Computed values

CrVSe4 in Imma
functional: r2SCAN
net magnetic moment: 0.57 μB/atom

FeMnB8 in P2/m
functional: LDA
net magnetic moment: 0.04 μB/atom

3R-lithium titanium disulfide
functional: r2SCAN
remark: doubtful
net magnetic moment: 0.23 μB/atom

K6V6NiO14 in R-3
functional: PBE+U
net magnetic moment: 0.44 μB/atom

VNbO4 in Cmmm, uniaxial strain ε = +3% along [010]
functional: PBEsol
net magnetic moment: 0.31 μB/atom

Co3Ag in Pmmm, using the Co3Pd cell parameters
functional: PW91
net magnetic moment: 1.25 μB/atom

Li7Mn4RhO12 in C2
functional: r2SCAN
net magnetic moment: 0.58 μB/atom

Cs3CuF5 in P4/mbm, +3% uniaxial strain along [110], other dimensions held
functional: PBE
net magnetic moment: 0.11 μB/atom

YTiO3 in P63/mmc
functional: PBE
net magnetic moment: 0.04 μB/atom
lab value: YTiO3 (orthorhombic GdFeO3-type perovskite, Pnma): saturation moment per atom = 0.16 μB (single crystal, magnetometry)

rock-salt chromium nitride in Fm-3m
functional: revPBE
remark: not the ground state
net magnetic moment: 1.18 μB/atom

MnMoB2 in I-4m2
functional: LDA
net magnetic moment: 0.41 μB/atom

SrMnSO2 in P4/mmm
functional: r2SCAN
net magnetic moment: 0.00 μB/atom

Bi2RuFeO6 in R3, -1% equibiaxial strain in (0001)
functional: r2SCAN
net magnetic moment: 0.49 μB/atom

vanadium dioxide in Pnnm, using the MnO2 cell parameters
functional: r2SCAN
net magnetic moment: 0.00 μB/atom

manganese dioxide in P42nm
functional: revPBE
net magnetic moment: 0.00 μB/atom

CuMnSe2 in P3m1
functional: PBEsol
net magnetic moment: 1.05 μB/atom

VWS2Se2 in P3m1
functional: LDA
net magnetic moment: 0.07 μB/atom

VSnS4 in P2/m
functional: PBE+D3(BJ)
remark: not the ground state
net magnetic moment: 0.00 μB/atom

Mg3MnTe4 in P-4m2
functional: PBE
net magnetic moment: 0.00 μB/atom

ScLaBiFeO6 in R3, uniaxial strain ε = +1.5% along [0001]
functional: PBE+U
remark: not the ground state
net magnetic moment: 0.50 μB/atom

CuCdSn2O6 in R3
functional: r2SCAN
net magnetic moment: 0.10 μB/atom

NiAs2O4 in P42/mbc
functional: PBE+U
net magnetic moment: 0.00 μB/atom

Na2VGe3O9 in P63/m
functional: PBE+U
net magnetic moment: 0.00 μB/atom

WMo2ReS8 in P3m1
functional: PBE
net magnetic moment: 0.00 μB/atom

Hf2TiVN4 in Cmmm
functional: RPBE
net magnetic moment: 0.13 μB/atom

CdNiFe4O8 in R3m
functional: PBE+U
net magnetic moment: 0.86 μB/atom

CaZrCo5Ni5 in Cmm2
functional: LDA
net magnetic moment: 0.68 μB/atom

SrPbRu2O6 in I-42m
functional: LDA
net magnetic moment: 0.24 μB/atom

CoPd2Ni in P4/mmm
functional: RPBE
net magnetic moment: 0.85 μB/atom

iron(II) iodide, ultrathin sheet, uniaxial strain of +2% parallel to the shortest primitive vector
functional: LDA
net magnetic moment: 1.33 μB/atom

FePO3 in R3m, ε_biax = -1.5% in the (0001) plane, all other strains zero
functional: PBEsol
net magnetic moment: 0.00 μB/atom

Cs3RbCo2O5 in C2/c
functional: r2SCAN
net magnetic moment: 0.00 μB/atom